K2CaC2O6 (R-3m) by HSE06 hybrid DFT -> computed minimum direct band gap 6.290 eV
zinc blende ZnS (F-43m), (001) biaxial strain, ε = +2.4% by HSE06@PBE -> computed minimum direct band gap 2.929 eV [lab value: unstrained ZnS (zincblende, F-43m): band gap 3.66 eV (300 K, direct)]
MgZn5S3Se3 (P3m1) by DFT (PBE) -> computed minimum direct band gap 1.432 eV
InAl3N4 (Cm) by SCAN -> computed minimum direct band gap 2.740 eV
Ag2BiO3 (Pc), applied [100]–[010] shear of +3.38% by PBE+D3(BJ) -> computed minimum direct band gap 0.814 eV [lab value: Ag2BiO3 (Pnn2): optical gap 1.25 eV (roughly, at an unstated temperature, by spectroscopic ellipsometry, on a polycrystal)]
Ba2TiSnO6 (P4/mmm), uniaxial [001] strain of -1.2% by HSEsol -> computed minimum direct band gap 3.409 eV
chalcopyrite CuGaTe2 (I-42d), keeping the CuAlTe2 lattice by HSEsol -> computed minimum direct band gap 1.276 eV [lab value: unstrained CuGaTe2 (chalcopyrite, I-42d): band gap 1.24 eV (direct)]
KYSn2O6 (Amm2) by GLLB-SC -> computed minimum direct band gap 4.246 eV
ScCu2InO4 (C2/m) by HSE06 hybrid DFT -> computed minimum direct band gap 2.725 eV
rutile HfO2 (P4_2/mnm) by DFT-LDA -> computed minimum direct band gap 3.848 eV [lab value: HfO2 (monoclinic, P21/c): smallest direct gap 5.61 eV (powder, 300 K, diffuse reflectance)]
Na2AuP (Cmcm) by GW (G0W0 from PBE) -> computed minimum direct band gap 0.578 eV
Li2Pb2Mg2O5 (P-3m1) by DFT (PBE) -> computed minimum direct band gap 0.689 eV
InAlPAs (Pm) by HSE06@PBE -> computed minimum direct band gap 1.689 eV
Sn2Si3 (Cm), under biaxial strain of +2% in the (001) plane, other dimensions fixed by PBE0@PBE (remark: doubtful: the step to a band edge, which was taken from another method's bands, may not hold here) -> computed minimum direct band gap 1.388 eV
La2PbTiO6 (R-3) by r2SCAN0 -> computed minimum direct band gap 4.162 eV
Mo4Se7Te (Pm), (001) biaxial strain, ε = +4.5% by r2SCAN+rVV10 -> computed minimum direct band gap 0.816 eV